IrPt$_{2}$Ni$_{5}$Si$_{8}$ in Pm, (001) in-plane biaxial strain of +2.4%, no out-of-plane cell relaxation by LDA => D(E) averaged from about 0.4 eV below to about 0.4 eV above E$_{F}$ 0.282 states/eV per atom
CoPtNi$_{2}$ in Pmmm by EAM (force field) => wavenumber of the lowest-lying optical phonon at the Brillouin zone centre (negative if imaginary) 89.57 cm⁻¹
2H-tungsten diselenide, under biaxial strain of -0.75% in the (0001) plane by GFN1-xTB (tight binding) => hole effective mass (harmonic mean over directions) 0.823 m_0, strain energy 1.343 meV per atom, mean in-plane normal stress in the tension-positive convention -1.519 GPa [expt.: WSe2 (single layer, P63/mmc): hole mass = 0.54 m_e (monolayer, film, ARPES)]
LaFeS$_{3}$ in R3m, external pressure of 4.5 GPa by GGA-PBE => volume 18.3 Å^3/atom
Ta$_{5}$VN$_{6}$ in P$\bar{6}$, uniaxial strain ∥ [1$\bar{1}$00]: -0.5% by GGA-PBEsol => D(E) averaged from about 0.4 eV below to about 0.4 eV above E$_{F}$ 0.184 states/eV per atom, strain energy 0.402 meV per atom, uniaxial stress (tension positive) -2.185 GPa
SrHfO3 in R3m by SCAN => calculated E$_{g}$ (direct) 4.666 eV [expt.: SrHfO3 (Pnma): band gap = 6.1 eV (film, spectroscopic ellipsometry)]
GeTaCSn in P3m1, at 3 GPa by GGA-PBE => D(E) averaged from about 0.2 eV below to about 0.2 eV above E$_{F}$ 0.640 states/eV per atom
Sn$_{2}$GeSeTe$_{2}$ in P3m1 by PET-OMat-S (machine-learned potential) => volume 30.0 Å^3/atom
Si3GeO8 in C2, +3.38% shear strain between [010] and [001] by rigid-ion Morse (force field) => strain energy 3.111 meV per atom, shear stress 2.034 GPa
cubic tricobalt tetroxide by optB88-vdW => calculated band gap 0.25 eV
TaMo3C4 in Pm-3m by MACE-MPA-0 (machine-learned potential) => compression modulus 360 GPa
hexagonal Ge$_{2}$Bi$_{2}$Te$_{5}$, under biaxial strain of -1% in the (0001) plane by r2SCAN+rVV10 => calculated band gap 0.76 eV
CaCH$_{2}$O$_{3}$Cl in C2/m, under biaxial strain of +2% in the (001) plane by GGA-PBEsol => volume 11.8 Å^3/atom [expt.: unstrained CaCH2O3Cl (C2/m): volume = 11.88 Å³/atom (diffraction)]
Sr$_{2}$ZrRuO$_{6}$ in I4/m, under biaxial strain of -3% in the (001) plane by r²SCAN => volume 12.5 Å^3/atom
GeSe in P63/mmc by rev-vdW-DF2 => formation energy -0.17 eV per atom [expt.: GeSe (Pnma): formation enthalpy = -50.3 kJ/mol, or -0.26066 eV/atom (298.15 K)]
Al2TeSe in R3m by LDA => hole effective mass (harmonic mean over directions) 0.298 m_0